First-principles data

V₃Pd₇ [C2/m] (ISPIN = 1) was studied in r²SCAN, where its lattice parameter along the a axis equals 13.90 Å, its b-axis lattice constant equals 3.827 Å, its unit-cell parameter c equals 5.465 Å, its density ρ equals 10.43 g/cm³ and its mean nearest-neighbour (NN) spacing equals 2.658 Å.

AlGaS₂Se [Cmc2₁] (-1.6% (010) biaxial strain) was studied in HSE06+D3, where its lattice parameter along the a axis equals 3.604 Å, its b-axis lattice constant equals 19.54 Å, its unit-cell parameter c equals 5.825 Å, its density ρ equals 3.884 g/cm³, its mean nearest-neighbour (NN) spacing equals 2.285 Å and its shortest Ga–neighbor distance in the first coordination shell equals 2.200 Å.

Within r2SCAN+rVV10, TiSn₂PtS₈ [Cm] is found to have a lattice parameter along the a axis of 23.68 Å, a b-axis lattice constant of 3.575 Å, a unit-cell parameter c of 6.232 Å, a density ρ of 4.800 g/cm³, a mean nearest-neighbour (NN) spacing of 2.450 Å and a conventional unit-cell parameter β of 104.9 °.

Ba4Zr3S10 [I4/mmm] was studied in r²SCAN, where its lattice parameter along the a axis equals 5.021 Å, its unit-cell parameter c equals 35.76 Å, its density ρ equals 4.213 g/cm³ and its mean nearest-neighbour (NN) spacing equals 2.697 Å.

Ta₂TiMoSi₄ [Pmm2] was studied in r²SCAN, where its lattice parameter along the a axis equals 2.998 Å, its b-axis lattice constant equals 7.913 Å, its unit-cell parameter c equals 5.159 Å, its density ρ equals 8.386 g/cm³, its mean nearest-neighbour (NN) spacing equals 2.589 Å and its shortest Mo–neighbor distance in the first coordination shell equals 2.555 Å.

AgCuHgSnTe₄ [I4̄] was studied in r²SCAN, where its lattice parameter along the a axis equals 6.403 Å, its unit-cell parameter c equals 12.50 Å, its density ρ equals 6.486 g/cm³, its mean nearest-neighbour (NN) spacing equals 2.662 Å, its shortest Hg–neighbor distance in the first coordination shell equals 2.867 Å and its distance from Hg to its farthest first-shell neighbor equals 2.867 Å.

RbCuZnS₂ [Cmme] was studied in GGA-PBEsol, where its lattice parameter along the a axis equals 5.844 Å, its b-axis lattice constant equals 13.22 Å, its unit-cell parameter c equals 5.788 Å, its density ρ equals 4.136 g/cm³ and its mean nearest-neighbour (NN) spacing equals 2.432 Å. Measurements on RbCuZnS2 (tetragonal, I4/mmm) find a density of 4.34 g/cm³ (X-ray density).

Cu₂GeSe₃ (copper germanium selenide) [Cc] was studied in GGA-PBEsol, where its lattice parameter along the a axis equals 6.758 Å, its b-axis lattice constant equals 11.76 Å, its unit-cell parameter c equals 6.807 Å, its density ρ equals 5.679 g/cm³, its mean nearest-neighbour (NN) spacing equals 2.377 Å and its conventional unit-cell parameter β equals 109.3 °. Measurements on it find a = 6.77, b = 11.862, c = 6.771 Å (single crystal, 293 K, single-crystal X-ray diffraction, on the paper's own axes). Measurements on Cu2GeSe3 (tetragonal) find a density of 5.57 g/cm³ (directly measured).